BeBa₂Li₂Si₅O₁₄ (P2₁) was studied in HSE06, where its calculated band gap equals 6.37 eV. In the lab, Li3N (hexagonal alpha-Li3N, P6/mmm) shows a band gap of 2.18 eV (single crystal, optical measurement). Within GW (G0W0@r²SCAN), beta-Li₃N (start: r²SCAN) is found to have a calculated band gap of 2.79 eV. Within DD-r²SCANH with spin-orbit coupling, LiKGeF₆ (R3) is found to have a calculated band gap of 13.62 eV. BeCO₃ (P6₃/m) was studied in HSE06, where its calculated band gap equals 5.80 eV. Tm2OsIr3B4 (C2) was studied in PBE (remark: 4f levels left out), where its calculated band gap equals 0.00 eV. Within r2SCAN, Bi₂CrCsSb (Pm) is found to have a calculated band gap of 0.00 eV. Within HSE06, Cs3AuSn2O3 (P-3m1) is found to have a calculated band gap of 1.75 eV. Cr3N2 (I4/mmm) was studied in PBE, where its calculated band gap equals 0.00 eV. NaBe(CO₃)(OH) (P2₁) was studied in DD-r²SCANH, where its calculated band gap equals 9.77 eV. BeSbO₂F (P2₁) was studied in rev-vdW-DF2, where its calculated band gap equals 3.58 eV. Within HSE06, Hg₃Na₂S₄ (P1̄) is found to have a calculated band gap of 2.89 eV. LiNiAl2 (Fm-3m) was studied in PBE, where its calculated band gap equals 0.00 eV.